Simulation summary

KGeF₃ (#11), neutral vacant fluorine site (4-fold site), 30-atom simulation cell, with respect to the elemental phases | r2SCAN (remark: doubtful: it includes the strain energy of another functional's geometry) | E_f 5.23 eV
Zn2Al7 (P-31m), Cd substituting for Zn, 1 in 6 | PBEsol | ΔE_sub 0.36 eV
Sc₂Rh₅ZnB₂ (#127), gallium on the boron site, on 1 of 8 sublattice sites | MACE-MPA-0 (machine-learned potential) | ΔE_sub 1.16 eV
La3AgSnS7 (P63) | HSE06 | theoretical largest eigenvalue gap in the neighborhood of the Fermi level 2.967 eV | theoretical energy gap between occupied and unoccupied states 2.967 eV
Al₅P₂AsSb₂ (#44) | PET-OMAD-S (machine-learned potential) | formation energy from the elements -0.33 eV/atom
Ag₄Zn₈Ga (#25), cadmium on the silver site (site 3 of 4), 25% Cd-doped | PBEsol | N(E) within ~0.4 eV of EF 0.266 states/eV per atom
Ni2SiO4 (Fd-3m) | rSCAN | maximum atom-resolved spin moment 1.659 Bohr magnetons; vs experimental value: Ni2SiO4 (Pnma): ordered moment = 2.08 μB (for Ni, 2 K, neutron powder diffraction)
HfAuCuIn (F-43m), (110) surface, 4.6 Å film | mTASK | E_vac − EF 3.62 eV